{"compound": "BaO10", "space_group": "P4/mcc", "method": "PBE+D3(BJ)", "formation energy [eV per atom]": -0.46}
{"compound": "Ti2Zn5Rh", "space_group": "I4/mmm", "method": "PET-OMAD-S (machine-learned potential)", "formation energy [eV per atom]": -0.27}
{"compound": "TiNbCu2", "space_group": "P2/m", "method": "PET-OMat-S (machine-learned potential)", "formation energy [eV per atom]": 0.01}
{"compound": "PbGeO2", "space_group": "Pc", "system": "sheet, 1 layer", "method": "MACE-MPA-0 (machine-learned potential)", "remark": "doubtful: it includes the strain energy of another functional's geometry", "formation energy [eV per atom]": -1.32}
{"compound": "ordered Al0.5Ga0.5I3O9", "space_group": "P3", "method": "DFT (PBEsol)", "formation energy [eV per atom]": -0.85}
{"compound": "Si9Ge3N16", "space_group": "P1", "method": "MACE-MPA-0 (machine-learned potential)", "formation energy [eV per atom]": -0.90}
{"compound": "TaWO4", "space_group": "Cmmm", "method": "DFT (PBEsol)", "formation energy [eV per atom]": -2.29}
{"compound": "Na2CdPb", "space_group": "F-43m", "method": "DFT (PBEsol)", "remark": "doubtful: it includes the strain energy of another functional's geometry", "formation energy [eV per atom]": -0.15}
{"compound": "B4N2AsP", "space_group": "P1", "method": "PET-OMAD-S (machine-learned potential)", "remark": "doubtful: it includes the strain energy of another functional's geometry", "formation energy [eV per atom]": -0.28}
{"compound": "Pb3S2Se", "space_group": "P-3m1", "method": "DFT (PBE)", "remark": "doubtful: it includes the strain energy of another functional's geometry", "formation energy [eV per atom]": -0.54}
{"compound": "ordered InSe0.25S0.75", "space_group": "Pm", "method": "PET-MAD-S 1.6+D3(BJ) (machine-learned potential)", "formation energy [eV per atom]": -0.73}
{"compound": "HfTiGe2", "space_group": "Amm2", "method": "DFT-LDA", "remark": "doubtful: it includes the strain energy of another functional's geometry", "formation energy [eV per atom]": -0.54}
{"compound": "ordered Ge0.5Si0.5O2", "space_group": "Cmmm", "method": "DFT (PBE)", "formation energy [eV per atom]": -2.00}
{"compound": "ordered Al0.625In0.375P0.375As0.25Sb0.375", "space_group": "Pm", "method": "PET-OMAD-S (machine-learned potential)", "formation energy [eV per atom]": -0.23}
{"compound": "Co4Ni2PtCu5", "space_group": "Pmm2", "method": "DFT (PBE)", "formation energy [eV per atom]": 0.07}
{"compound": "ScBiAl2O6", "space_group": "P42/mcm", "method": "DFT-LDA", "remark": "doubtful: it includes the strain energy of another functional's geometry", "formation energy [eV per atom]": -2.81}
{"compound": "Cd12S9Te2Se", "space_group": "P31m", "method": "DFT (r2SCAN)", "formation energy [eV per atom]": -0.73}
{"compound": "IrCoGeSi", "space_group": "P21", "method": "DFT (PBE)", "formation energy [eV per atom]": -0.35}
{"compound": "ZrTiGe2Si2", "space_group": "C2", "method": "DFT (PBE)", "formation energy [eV per atom]": -0.48}
{"compound": "FeAs4", "space_group": "C2/c", "method": "SevenNet-0 (machine-learned potential)", "formation energy [eV per atom]": -0.17}
{"compound": "NbSnS4", "space_group": "P2/m", "method": "RPBE", "remark": "doubtful: it includes the strain energy of another functional's geometry", "formation energy [eV per atom]": -0.54}
{"compound": "rock-salt EuO", "expt.": "formation enthalpy -607.92 kJ/mol (298 K)", "method": "SevenNet-l3i5 (machine-learned potential)", "formation energy [eV per atom]": -2.79}
{"compound": "HfTiO4", "space_group": "Pc", "expt.": "HfTiO4 (orthorhombic alpha-PbO2 type, disordered, Pbcn): formation enthalpy -2034 kJ/mol (powder, 298 K, oxide-melt solution calorimetry with tabulated oxide enthalpies)", "method": "MACE-MPA-0 (machine-learned potential)", "formation energy [eV per atom]": -3.45}
{"compound": "AgTe3", "space_group": "Im-3m", "method": "r²SCAN+D4", "formation energy [eV per atom]": -0.01}
{"compound": "Pb6SeS2Te3", "space_group": "Cm", "method": "DFT (PBEsol)", "formation energy [eV per atom]": -0.44}
{"compound": "ordered AuBr0.75Cl0.25", "space_group": "Imm2", "method": "PBE+D3(BJ)", "formation energy [eV per atom]": -0.17}
{"compound": "V2CrFe", "space_group": "P4/mmm", "method": "DFT (PBE)", "remark": "doubtful: it includes the strain energy of another functional's geometry", "formation energy [eV per atom]": -0.15}
{"compound": "Na2AgAs", "space_group": "Cmcm", "method": "DFT (PBE)", "formation energy [eV per atom]": -0.39}
{"compound": "ordered AuAl1.25Ga0.75", "space_group": "P-43m", "method": "MACE-MPA-0 (machine-learned potential)", "formation energy [eV per atom]": -0.35}
{"compound": "ordered Al0.75In0.25As0.5Sb0.5", "space_group": "Fmm2", "method": "DFT (PBEsol)", "formation energy [eV per atom]": -0.21}
{"compound": "ordered Na0.5Li0.5TaO3", "space_group": "R3", "method": "DFT (PBEsol)", "formation energy [eV per atom]": -2.74}
{"compound": "BiGaTe3", "space_group": "C2/m", "method": "DFT (r2SCAN)", "formation energy [eV per atom]": 0.00}